DFT results

- cubic AuPd4Sc (F-43m): SevenNet-0 (machine-learned potential) atomic volume 17 Å3/atom
- trigonal Hg5SnSe5Te (P3m1): r2SCAN meta-GGA (remark: doubtful) atomic volume 25 Å3/atom
- VP2 (C2/m), +0.8% uniaxial strain along [001]: HSE06 hybrid DFT atomic volume 13 Å3/atom
- TlBiF4 (P4/mmm): SevenNet-l3i5 (machine-learned potential) atomic volume 18 Å3/atom
- triclinic InScCu2S3Te (P1): r2SCAN+SOC atomic volume 23 Å3/atom
- M-type TaLuO4 (C2/c), -1% [001] uniaxial strain: r2SCAN meta-GGA atomic volume 12 Å3/atom; vs measured: unstrained TaLuO4 (P2/c): volume 11.92 Å³/atom (diffraction)
- monoclinic YPr2K3S6 (C2/m): r2SCAN meta-GGA atomic volume 27 Å3/atom
- orthorhombic ZnCdSeTe (I212121), pressure: 2 GPa: HSE06 hybrid DFT atomic volume 28 Å3/atom
- orthorhombic Sn2Ba3O7 (Cmmm), biaxially strained by -1% in the (001) plane: GGA-PBEsol atomic volume 15 Å3/atom
- ZnGaAlSeTe3 (P1): SevenNet-l3i5 (machine-learned potential) atomic volume 30 Å3/atom
- orthorhombic CdPb3SSe3 (Imm2), biaxially strained by +0.5% in the (001) plane: r2SCAN+rVV10 atomic volume 27 Å3/atom
- rhombohedral YLiSeTe (R3m): DFT-LDA atomic volume 24 Å3/atom
- trigonal ZnVCaF6 (P312): MACE-MPA-0 (machine-learned potential) atomic volume 14 Å3/atom
- MgHgO2 (R-3m): MACE-MPA-0 (machine-learned potential) atomic volume 14 Å3/atom
- rhombohedral Hf2SrBaO6 (R3): optB88-vdW atomic volume 16 Å3/atom
- ThSi2-type YSi2 (I41/amd), +1% biaxial strain in the (001) plane: HSE06 hybrid DFT atomic volume 19 Å3/atom; vs measured: unstrained YSi2 (P6/mmm): volume 17.53 Å³/atom (diffraction)
- tetragonal AuZn2Pt (P4/mmm): GGA-PBEsol atomic volume 15 Å3/atom
- Au3AsTe4 (I-42m), +0.75% biaxial strain in the (001) plane: r2SCAN+D4 atomic volume 30 Å3/atom
- triclinic SbI3Br2Cl6 (P-1), pressure: 6 GPa: r2SCAN+D3(BJ) atomic volume 25 Å3/atom
- Zr3Te4 (R-3m): rVV10 atomic volume 29 Å3/atom
- monoclinic Be2Li3NaTe4 (Cm): PET-MAD-S 1.6 (machine-learned potential) atomic volume 23 Å3/atom
- tetragonal AlCuZr2 (I4/mmm): AM05 atomic volume 18 Å3/atom
- monoclinic NaHS (P21/m): CAM-B3LYP atomic volume 17 Å3/atom
- tetragonal AlNi2Pd (P4/mmm), -0.5% [001] uniaxial strain: PET-OMat-S (machine-learned potential) atomic volume 12 Å3/atom